Computed values

Task: estimate the DFT-HSE06 result for FeSnPb in Ima2 (alternating spin-up and spin-down (110) planes) (remark: doubtful: the cell isn't fully relaxed).
Answer: magnetic moment 0.00 μB/atom

Task: estimate the BEEF-vdW result for AgSnBi in I4mm.
Answer: D(E) averaged from about 0.2 eV below to about 0.2 eV above EF 0.463 states/eV per atom

Task: estimate the r²SCAN-L result for Pt5SSe8Te in P3m1 (ε_biax = +2% in the (0001) plane, all other strains zero) (remark: doubtful).
Answer: D(E) averaged from about 0.4 eV below to about 0.4 eV above EF 0.291 states/eV per atom

Q: What does DFT-r2SCAN give for K2SrCd2Te4 in C2/m?
A: The theoretical minimum direct energy gap is 1.761 eV.

Q: What does WC give for YRhH6 in R-3m?
A: The theoretical VBM–CBM gap is 0.91 eV.

Q: What does DFT-HSE06 give for SnReS4 in C2/m (at 6 GPa)?
A: The magnetic moment is 0.21 μB/atom.

Q: What does DFT (LDA) give for K2NaYCl6 in R-3 (biaxially strained by +3% in the (0001) plane)?
A: The theoretical minimum direct energy gap is 4.875 eV.

Task: estimate the WC result for Ti7C2N5 in C2/m (at 12 GPa).
Answer: D(E) averaged from about 0.4 eV below to about 0.4 eV above EF 0.360 states/eV per atom

Q: What does DFT-PBEsol give for ordered SrTe0.25Se0.75 in P4/mmm (remark: doubtful)?
A: The me* is 0.34 m_0.

Task: estimate the r²SCAN+D3(BJ) result for Sb3AsS3 in R-3m (biaxially strained by +0.75% in the (0001) plane).
Answer: D(E) averaged from about 0.4 eV below to about 0.4 eV above EF 0.086 states/eV per atom, energy relative to the unstrained structure 0.890 meV/atom and ⟨σ∥⟩ (tension positive) 0.753 GPa

Q: What does DFT-r2SCAN give for Ir2InB in Cmcm (+0.5% uniaxial strain along [010])?
A: The cell length a is 2.918 Å, the b-axis length is 13.17 Å, the unit-cell parameter c is 5.767 Å, the crystallographic density Dx is 15.28 g cm⁻³, the average nearest-neighbor distance is 2.366 Å and the minimum first-shell distance around In is 2.876 Å.

Task: estimate the DFT-PBEsol result for Be3Zn3SeTe5 in P3m1.
Answer: ΔHf -0.39 eV atom⁻¹

Q: What does PET-OMAD-S (machine-learned potential) give for ScNb3C2P2 in P3m1 (uniaxially strained by +1% along [1-100])?
A: The energy relative to the unstrained structure is 1.023 meV/atom and the uniaxial stress (+ tensile, − compressive) is 2.444 GPa.

Q: What does DFT (LDA) give for TaTiVMo5 in I4mm?
A: The D(E) averaged from about 0.2 eV below to about 0.2 eV above EF is 0.674 states/eV per atom.

Q: What does DFT-r2SCAN give for δ-AuSn in P63/mmc (-1% biaxial strain in the (0001) plane)?
A: The mean atomic volume is 22.7 Å^3/atom.
When unstrained AuSn (P63/mmc) is measured, the volume is 22.35 Å³/atom (diffraction).

Task: estimate the rMS-RPBEl result for WSn4C5 in P3m1.
Answer: theoretical VBM–CBM gap 0.00 eV

Q: What does DFT-PBEsol give for Rb3ReO4 in Imm2 (fixed Cs3ReO4 cell)?
A: The directionally averaged hole effective mass (harmonic mean) is 3.110 m_0.

Task: estimate the PBEsol+SOC result for U2CoC2 in I4/mmm.
Answer: theoretical VBM–CBM gap 0.00 eV

Q: What does DFT-HSE06 give for TaMn4PtC2 in Immm (remark: doubtful: it relaxed to a cell whose proportions differ from the given one's by over 8%)?
A: The D(E) averaged from about 0.2 eV below to about 0.2 eV above EF is 0.358 states/eV per atom, the spin polarization ratio near the Fermi energy is 34.81 % and the largest on-site spin moment is 3.894 μB.

Q: What does MACE-MPA-0 (machine-learned potential) give for RuCuAl4 in P4/mmm (biaxially strained by +0.75% in the (001) plane)?
A: The energy relative to the unstrained structure is 0.582 meV/atom and the ⟨σ∥⟩ (tension positive) is 0.755 GPa.

Task: estimate the PET-OMAD-S+D3(BJ) (machine-learned potential) result for In7P2As4Sb in R3m.
Answer: modulus of rigidity (Hill average) 23.69 GPa, VRH Young's modulus 62.59 GPa, elastic tensor component C11 94.63 GPa, elastic tensor component C12 42.47 GPa, elastic tensor component C13 36.16 GPa and elastic tensor component C33 106.2 GPa

Task: estimate the SevenNet-0 (machine-learned potential) result for AgZn2GaO4 in Ama2.
Answer: modulus of rigidity (Hill average) 28.10 GPa, VRH Young's modulus 77.92 GPa, highest Γ-point phonon frequency of the simulation cell 570.7 1/cm, E − E(I-42m ordering) 40.34 meV/atom, VRH Poisson's ratio 0.386 and polycrystalline longitudinal elastic wave velocity vl 5.107 km/s

Task: estimate the GW (G0W0@PBEsol) result for MgZn2O3 in I-4m2 (biaxially strained by +2% in the (110) plane).
Answer: theoretical minimum direct energy gap 2.859 eV
Experimentally, MgZn2O3 (alloy, P63mc) has a band gap of 3.99 eV (film, optical transmission).

Q: What does DFT-r2SCAN give for cadmium orthosilicate in Pbam?
A: The compression modulus is 190 GPa.
As measured, Cd2SiO4 (thenardite structure, Fddd) has a bulk modulus of 119.5 GPa (high-pressure structure refinement).